Computed values

Task: estimate the GGA-PBE result for MgInGaO4 (Imma).
Answer: formation energy per atom -1.98 eV/atom

Task: estimate the r2SCAN+rVV10 result for a sheet of orthorhombic HgSO₄ (mercury(II) sulfate) (No. 31) (1 monolayer).
Answer: formation energy per atom -1.08 eV/atom

Task: estimate the SevenNet-l3i5 (machine-learned potential) result for hexagonal AlI₃O₉ (No. 173).
Answer: formation energy per atom -0.86 eV/atom

Task: estimate the GGA-PBEsol result for monoclinic Ge₂Bi₂Te₅ (No. 8).
Answer: formation energy per atom -0.10 eV/atom
Experimentally, Ge2Bi2Te5 (P-3m1) has a formation enthalpy of -210 kJ/mol (powder, 298 K, EMF of concentration cells).

Q: What does PBE+D3(BJ) give for Hf2TiZrS8 (P2/m)?
A: The formation energy per atom is -1.61 eV/atom.

Q: What does GGA-PBEsol give for rhombohedral ordered In₀.₈Al₀.₂As (No. 160)?
A: The formation energy per atom is -0.23 eV/atom.

Q: What does GGA-PBEsol give for tetragonal tungsten silicide (No. 139) (remark: doubtful: it includes the strain energy of another functional's geometry)?
A: The formation energy per atom is -0.44 eV/atom.
Measurements on it find a formation enthalpy of -94.1 kJ/mol (298 K).

Q: What does MACE-MPA-0 (machine-learned potential) give for orthorhombic TiNbSi₄ (No. 38)?
A: The formation energy per atom is -0.52 eV/atom.

Q: What does GGA-PBEsol give for orthorhombic W₂MoSi₆ (No. 21)?
A: The formation energy per atom is -0.45 eV/atom.

Task: estimate the r²SCAN result for In2Al5AsSb6 (Cm).
Answer: formation energy per atom -0.29 eV/atom

Q: What does SCAN give for cerussite (PbCO3) (Pnma) (remark: doubtful: it includes the strain energy of another functional's geometry)?
A: The formation energy per atom is -1.54 eV/atom.
As measured, it has a formation enthalpy of -699.1 kJ/mol (orthorhombic, 298 K).

Task: estimate the SCAN result for triclinic Os₂Ru₂GeSn₃ (No. 1) (remark: doubtful: it includes the strain energy of another functional's geometry).
Answer: formation energy per atom 0.17 eV/atom

Task: estimate the GGA-PBE result for YScTa2O8 (P1) (remark: doubtful: it includes the strain energy of another functional's geometry).
Answer: formation energy per atom -3.22 eV/atom

Q: What does SevenNet-l3i5 (machine-learned potential) give for rhombohedral CuCrS₂ (copper chromium disulfide) (No. 160)?
A: The formation energy per atom is -0.54 eV/atom.

Task: estimate the PET-MAD-S 1.6+D3(BJ) (machine-learned potential) result for AlGa3P2As2 (Fmm2).
Answer: formation energy per atom -0.52 eV/atom

Q: What does GGA-PBEsol give for a sheet of BiSbOS₂?
A: The formation energy per atom is -0.58 eV/atom.

Task: estimate the GGA-PBE result for Hf3Ge3N4O6 (Amm2) (remark: doubtful: it includes the strain energy of another functional's geometry).
Answer: formation energy per atom -1.67 eV/atom

Task: estimate the optB86b-vdW result for monoclinic NbMo₂S₆ (No. 8) (remark: doubtful: it includes the strain energy of another functional's geometry).
Answer: formation energy per atom -1.11 eV/atom

Task: estimate the GGA-PBEsol result for matlockite PbFCl.
Answer: formation energy per atom -1.81 eV/atom
Experimentally, it has a formation enthalpy of -534 kJ/mol (tetragonal).

Task: estimate the PET-OMAD-S (machine-learned potential) result for monoclinic Sn₂Si₄C₅Ge (No. 8).
Answer: formation energy per atom 0.36 eV/atom

Task: estimate the MS2 result for monoclinic In₃Sb₃SeTe₂S₆ (No. 8) (remark: doubtful: it includes the strain energy of another functional's geometry).
Answer: formation energy per atom -0.33 eV/atom

Task: estimate the r²SCAN result for CsK3Ag2Bi2 (Pm) (remark: doubtful: it includes the strain energy of another functional's geometry).
Answer: formation energy per atom -0.41 eV/atom

Q: What does PET-OMat-S (machine-learned potential) give for monoclinic Al₂Ga₂PAs₂Sb (No. 3)?
A: The formation energy per atom is -0.33 eV/atom.

Q: What does TPSS give for a sheet of rhombohedral SnSb₂Te₄ (No. 166) (1 monolayer) (remark: doubtful: it includes the strain energy of another functional's geometry)?
A: The formation energy per atom is -0.18 eV/atom.

Task: estimate the MACE-MPA-0+D3(BJ) (machine-learned potential) result for In6Se5S (Cm).
Answer: formation energy per atom -0.52 eV/atom

Q: What does GGA-PBE give for trigonal In₂GaAl₃P₆ (No. 157)?
A: The formation energy per atom is -0.44 eV/atom.

Q: What does GGA-PBEsol give for monoclinic Sn₂Pt₂S₇Se (No. 8) (remark: doubtful: it includes the strain energy of another functional's geometry)?
A: The formation energy per atom is -0.41 eV/atom.

Q: What does r²SCAN give for hexagonal YFeNiPt₃ (No. 187) (remark: doubtful: it includes the strain energy of another functional's geometry)?
A: The formation energy per atom is -0.60 eV/atom.

Task: estimate the SevenNet-0 (machine-learned potential) result for monoclinic ordered Hf₀.₆Zr₀.₄N (No. 12).
Answer: formation energy per atom -1.76 eV/atom

Q: What does GGA-PBEsol give for orthorhombic ordered GaP₀.₈Sb₀.₂ (No. 44) (remark: doubtful: it includes the strain energy of another functional's geometry)?
A: The formation energy per atom is -0.30 eV/atom.

Task: estimate the GGA-PBE result for Cd2HfZrO6 (R3).
Answer: formation energy per atom -2.47 eV/atom

Q: What does PBE+D3(BJ) give for triclinic ZrBr₃Cl (No. 1)?
A: The formation energy per atom is -1.73 eV/atom.